HSE06+D3 predicts that L12 YPt3 has a lattice constant a of 4.020 Å. Experimentally, YPt3 (Pm-3m) has a = 4.076 Å (diffraction). vdW-DF2 gives LiOH (lithium hydroxide) (P4/nmm, no. 129) a lattice constant a of 3.557 Å and a lattice constant c of 4.470 Å. Experimentally, it has a = 3.557, c = 4.349 Å (tetragonal). r2SCAN+D4 gives Hg3Se2Br2 (C2/m, no. 12) a lattice constant a of 17.678 Å, a lattice constant b of 9.422 Å, a lattice constant c of 9.888 Å and a cell angle β of 90.57 degrees. In the lab, it shows a = 17.529, b = 9.408, c = 9.775 Å (on the paper's own axes). PBE+D3 predicts that YAg2 (I4/mmm) has a lattice constant a of 3.682 Å and a lattice constant c of 9.161 Å. Measurements on it find a = 3.701, c = 9.201 Å (MoSi2 type).